First-principles data

- NiAs-type MgS, Ag atom occupying a Mg lattice site, substitution level 1/18: PET-OMat-S (machine-learned potential) ΔE_sub 2.82 eV
- ScAgCdAl (F-43m), (110) surface, 4.7 Å film: GGA-PBEsol average distance from each atom to its closest neighbor 2.858 angstrom, z_max − z_min of the slab's atomic positions 3.007 angstrom, shortest interatomic distance 2.825 angstrom
- rhombohedral Li2TaNbO6 (R3), neutral vacancy on the O sublattice (site 1 of 2), 40-atom supercell, referenced to the pure elements: GGA-PBEsol formation energy 6.33 eV
- rhombohedral BiSb (R3m), (11-20) slab, 11.1-Å-thick slab: HSEsol (remark: doubtful: the step to a band edge, which was taken from another method's bands, may not hold here) EA 4.29 eV
- InGaAlN3 (P21), (001) surface, 14.6 Å film: SCAN calculated electronic band gap 2.08 eV
- beta-Si3N4 (P6_3/m), (0001) slab, 5.8-Å-thick slab: optB88-vdW (remark: doubtful: it includes the strain energy of another functional's geometry) surface energy per unit area 2.99 J/m2; vs measured: Si3N4 (phase not stated): mean surface energy = 1.8 J/m² (powder, clean, not oxidised)
- MgAl2O4 spinel (Fd-3m): MACE-MPA-0 (machine-learned potential) cell volume per atom 9.7 Å3/atom; vs measured: volume = 9.45 Å³/atom (diffraction)
- trigonal In6PAs3Sb2 (P3m1), neutral antisite As on the In sublattice (site 1 of 6), supercell size: 36 atoms: r²SCAN mean density of states in a window of roughly ±0.4 eV centred on E_F 0.431 states/eV per atom
- tetragonal RbMnSb (P4/nmm), neutral vacancy on the Rb sublattice, -1.5% biaxial epitaxial strain on (001) (ordered-phase indexing), 24-atom simulation cell, elemental phases as reference: GGA-PBEsol formation energy 1.19 eV
- CaO, (001) surface slab, approx. thickness 14 Å, Sr instead of the outermost Ca: rSCAN valence band maximum below the vacuum level 3.12 eV
- trigonal ordered Cd0.5Zn0.5S (P3m1), neutral Zn self-interstitial, supercell size: 36 atoms: GGA-PBEsol (remark: doubtful) calculated largest spacing between adjacent energy levels near the Fermi level 0.667 eV
- Sr2ZrO4 (Pbam): GGA-PBE ρ_calc 5.114 g cm⁻³, average distance from each atom to its closest neighbor 2.236 angstrom, unit cell dimension a 6.089 angstrom, b-axis lattice constant 10.35 angstrom, c 3.404 angstrom, average distance from Zr to its 6 nearest neighbors 2.159 angstrom
- ScInGa2Al4P8 (Pm): rSCAN calculated electronic band gap 1.38 eV
- rhombohedral Bi2MnAlO6 (R3): r²SCAN magnetic moment per atom 0.40 μ_B/atom
- rutile GeO2 (P42/mnm), (110) surface, 12.7 Å film: r²SCAN (remark: doubtful: it includes the strain energy of another functional's geometry) surface energy per unit area 1.14 J/m2
- tetragonal MgMnGe (P4/nmm), (100) slab, 5.8-Å-thick slab: RPBE magnetic moment per atom 0.95 μ_B/atom
- hexagonal CoCu (P-6m2), (11-20) slab, 5.0-Å-thick slab: GGA-PBE WF 4.40 eV
- monoclinic Al12P9Sb2As (Cm), neutral antisite P on the Al sublattice (site 8 of 8), 24-atom supercell, referenced to the pure elements: SevenNet-0 (machine-learned potential) formation energy 1.98 eV
- L11 PtCu (R-3m), (10-10) slab, 3.9-Å-thick slab: vdW-DF-C09 mean density of states in a window of roughly ±0.2 eV centred on E_F 0.828 states/eV per atom
- YInSSe2, 2D sheet: r²SCAN (remark: doubtful) EA 5.22 eV
- rhombohedral ordered Cs0.5Rb0.5H (R-3m), (11-20) slab, 6.4-Å-thick slab: PBE+D4 EA 1.09 eV
- rhombohedral NiPt (R-3m), (10-10) slab, 3.8-Å-thick slab: GGA-PBEsol (remark: doubtful: it includes the strain energy of another functional's geometry) surface energy per unit area 2.54 J/m2
- In3GaP4 (P-43m), neutral Ga-on-P antisite, 32-atom cell: DFT-LDA (remark: doubtful) total spin moment per cell 0.486 μ_B, maximum atom-resolved spin moment 0.132 μ_B
- monoclinic ordered GaTe0.5Se0.5 (Cm): r2SCAN+D3(BJ) heat of formation -0.53 eV/atom